| crystal | symmetry | system | method | result | lab value |
|---|---|---|---|---|---|
| TaTi$_2$N$_3$ | R32 | - | DFT (r2SCAN) | density 8.715 g/cm³; mean distance to the nearest neighbour 2.168 Å; lattice constant a 5.046 Å; lattice constant c 8.263 Å; mean distance from the Ti site to its 6 nearest neighbours 2.176 Å | - |
| Ga$_5$AlP$_6$ | R3 | - | DFT (PBE) | density 3.722 g/cm³; mean distance to the nearest neighbour 2.381 Å; lattice constant a 6.725 Å; lattice constant c 19.18 Å; mean distance from the P site to its 4 nearest neighbours 2.384 Å | - |
| Ga$_5$P$_4$As | Imm2 | - | DFT (PBE) | density 4.248 g/cm³; mean distance to the nearest neighbour 2.392 Å; lattice constant a 3.929 Å; lattice constant b 19.63 Å; lattice constant c 5.548 Å; mean distance from the Ga site to its 4 nearest neighbours 2.405 Å | - |
| OsFe3B8 | Amm2 | - | DFT (LDA) | density 7.934 g/cm³; mean distance to the nearest neighbour 1.859 Å; lattice constant a 4.435 Å; lattice constant b 5.516 Å; lattice constant c 7.600 Å; mean distance from the Fe site to its 8 nearest neighbours 2.067 Å | - |
| ScGaSi$_2$O$_7$ | C2 | - | DFT (PBEsol) | density 3.933 g/cm³; mean distance to the nearest neighbour 1.704 Å; lattice constant a 6.330 Å; lattice constant b 8.297 Å; lattice constant c 4.650 Å; β of the conventional cell 102.1 ° | - |
| BiCl$_3$ | Pm-3m | -2% biaxial strain in the (001) plane | DFT (PBEsol) | density 3.510 g/cm³; mean distance to the nearest neighbour 2.647 Å; shortest distance from Cl to its first shell of neighbours 2.632 Å; longest distance from Cl to its first shell of neighbours 2.693 Å; strain normal to the (001) plane 0.263 % | unstrained BiCl3 (phase not stated): density 4.75 g/cm³ (298 K) |
| Pd$_3$Ag | I4/mmm | - | DFT (PBEsol) | density 11.80 g/cm³; mean distance to the nearest neighbour 2.754 Å; lattice constant a 3.894 Å; lattice constant c 7.927 Å; mean distance from the Ag site to its 12 nearest neighbours 2.770 Å | - |
| TaWMo$_2$S$_8$ | P3m1 | - | rev-vdW-DF2 | density 6.171 g/cm³; mean distance to the nearest neighbour 2.428 Å; lattice constant a 3.207 Å; lattice constant c 24.56 Å; mean distance from the S site to its 3 nearest neighbours 2.428 Å | - |
| CaZnO2 | P-6m2 | - | DFT (PBE) | density 3.963 g/cm³; mean distance to the nearest neighbour 2.193 Å; lattice constant a 3.799 Å; lattice constant c 4.609 Å; mean distance from the Ca site to its 5 nearest neighbours 2.238 Å | - |
| AlN | Fm-3m | - | DFT (PBEsol) | density 4.083 g/cm³; mean distance to the nearest neighbour 2.027 Å; lattice constant a 4.055 Å; mean distance from the Al site to its 6 nearest neighbours 2.027 Å | a = 4.045 Å (rock-salt (B1), X-ray powder diffraction); AlN (phase not stated): density 3.26 g/cm³ (298 K, hexagonal) |
| Zr$_2$Cu | I4/mcm | - | DFT (PBEsol) | density 7.438 g/cm³; mean distance to the nearest neighbour 2.689 Å; lattice constant a 6.672 Å; lattice constant c 4.935 Å; mean distance from the Cu site to its 10 nearest neighbours 2.734 Å | - |
| PdAl$_2$ | Fm-3m | - | DFT (PBEsol) | density 5.216 g/cm³; mean distance to the nearest neighbour 2.550 Å; lattice constant a 5.889 Å; mean distance from the Pd site to its 8 nearest neighbours 2.550 Å | - |
| ZrSiGe$_2$O$_8$ | P-1 | - | DFT (PBE) | density 5.373 g/cm³; mean distance to the nearest neighbour 1.867 Å; lattice constant a 4.539 Å; lattice constant b 5.384 Å; lattice constant c 5.387 Å; mean distance from the Zr site to its 6 nearest neighbours 2.078 Å | - |
| HfSn$_2$GeO$_8$ | Cm | - | DFT (PBE) | density 6.357 g/cm³; mean distance to the nearest neighbour 1.996 Å; lattice constant a 11.01 Å; lattice constant b 3.975 Å; lattice constant c 7.872 Å; β of the conventional cell 110.7 ° | - |
| Ruddlesden-Popper Ba$_2$ZrO$_4$ | I4/mmm | - | DFT (PBE) | density 5.909 g/cm³; mean distance to the nearest neighbour 2.273 Å; lattice constant a 4.218 Å; lattice constant c 13.58 Å; mean distance from the Zr site to its 6 nearest neighbours 2.114 Å | a = 4.205, c = 13.587 Å (diffraction) |
| Hg$_4$Se$_3$S | P-43m | +1.2% biaxial strain in the (001) plane | DFT (PBEsol) | density 7.871 g/cm³; mean distance to the nearest neighbour 2.605 Å; shortest distance from S to its first shell of neighbours 2.572 Å; longest distance from S to its first shell of neighbours 2.572 Å; strain normal to the (001) plane -1.856 % | - |
| LiAsO$_2$ | P4mm | - | PBE+D3(BJ) | density 4.018 g/cm³; mean distance to the nearest neighbour 1.923 Å; lattice constant a 3.641 Å; lattice constant c 3.550 Å; mean distance from the As site to its 4 nearest neighbours 1.974 Å | - |
| CsCl-type LaMg | - | - | DFT (r2SCAN) | density 4.323 g/cm³; mean distance to the nearest neighbour 3.440 Å; lattice constant a 3.973 Å; mean distance from the Mg site to its 8 nearest neighbours 3.440 Å | a = 3.965 Å (diffraction) |
| CaAuNiP2 | I-4m2 | - | DFT (PBEsol) | density 7.392 g/cm³; mean distance to the nearest neighbour 2.473 Å; lattice constant a 4.066 Å; lattice constant c 9.721 Å; mean distance from the Au site to its 4 nearest neighbours 2.425 Å | - |
| BaSrH$_4$ | P4/mmm | - | DFT (PBEsol) | density 3.451 g/cm³; mean distance to the nearest neighbour 2.581 Å; lattice constant a 4.254 Å; lattice constant c 6.088 Å; mean distance from the H site to its 10 nearest neighbours 2.859 Å | - |
| Si | I-43m | +3.6% uniaxial strain along [001] | DFT (PBE) | density 2.042 g/cm³; mean distance to the nearest neighbour 2.370 Å; shortest distance from Si to its first shell of neighbours 2.358 Å; longest distance from Si to its first shell of neighbours 2.435 Å; mean transverse strain -0.805 % | unstrained Si (amorphous): density 2.32 g/cm³ (300 K) |
| GeInSbSe$_4$ | I-4m2 | - | DFT (PBEsol) | density 6.001 g/cm³; mean distance to the nearest neighbour 2.768 Å; lattice constant a 5.613 Å; lattice constant c 10.98 Å; mean distance from the In site to its 6 nearest neighbours 2.786 Å | - |
| SnTiSe4 | P-3m1 | - | PBE+D3(BJ) | density 5.753 g/cm³; mean distance to the nearest neighbour 2.637 Å; lattice constant a 3.683 Å; lattice constant c 23.71 Å; mean distance from the Ti site to its 6 nearest neighbours 2.585 Å | - |
| Nb$_5$Pt$_3$Si$_8$ | Pm | - | DFT (r2SCAN) | density 8.725 g/cm³; mean distance to the nearest neighbour 2.487 Å; lattice constant a 6.571 Å; lattice constant b 3.560 Å; lattice constant c 10.40 Å; β of the conventional cell 94.40 ° | - |
| rock-salt LiCl | Fm-3m | - | DFT (PBEsol) | density 2.170 g/cm³; mean distance to the nearest neighbour 2.531 Å; lattice constant a 5.063 Å; mean distance from the Li site to its 6 nearest neighbours 2.531 Å | density 2.07 g/cm³ (cubic, 298 K), a = 5.155 Å (rock-salt, 298 K, salt in PDMS foam, dry N2, after cooling from 80 C, in situ XRD) |
| Co$_4$Fe$_2$AlGe | P4/nmm | - | DFT (PBE) | density 7.933 g/cm³; mean distance to the nearest neighbour 2.465 Å; lattice constant a 4.047 Å; lattice constant c 11.43 Å; mean distance from the Al site to its 8 nearest neighbours 2.480 Å | - |
| NbTaCSi | P4/mmm | - | DFT (PBE) | density 9.165 g/cm³; mean distance to the nearest neighbour 2.408 Å; lattice constant a 3.437 Å; lattice constant c 4.816 Å; mean distance from the Nb site to its 6 nearest neighbours 2.423 Å | - |
| Pb2HfNbO6 | P4/mmm | P4/mmm configuration, 33% heteroatomic pairs | DFT (r2SCAN) | density 9.484 g/cm³; mean distance to the nearest neighbour 2.205 Å | - |
| Sr$_2$NbZrO$_6$ | P4/mmm | - | DFT (PBEsol) | density 5.581 g/cm³; mean distance to the nearest neighbour 2.193 Å; lattice constant a 4.074 Å; lattice constant c 8.164 Å; mean distance from the Nb site to its 6 nearest neighbours 2.024 Å | - |
| PbZn$_3$Se$_2$Te$_2$ | Pm | - | DFT (r2SCAN) | density 5.872 g/cm³; mean distance to the nearest neighbour 2.582 Å; lattice constant a 5.999 Å; lattice constant b 4.207 Å; lattice constant c 9.190 Å; β of the conventional cell 95.31 ° | - |
| AgCl | Pm-3m | - | DFT (r2SCAN) | density 6.094 g/cm³; mean distance to the nearest neighbour 2.938 Å; lattice constant a 3.393 Å; shortest distance from Ag to another atom 2.938 Å | AgCl (cerargyrite, Fm-3m): density 5.5 g/cm³ (specific gravity, rounded) |
| MgBe$_2$N$_2$ | P-3m1 | - | DFT (LDA) | density 3.170 g/cm³; mean distance to the nearest neighbour 1.834 Å; lattice constant a 2.913 Å; lattice constant c 5.015 Å; mean distance from the N site to its 4 nearest neighbours 1.751 Å | a = 2.955, c = 5.088 Å (diffraction) |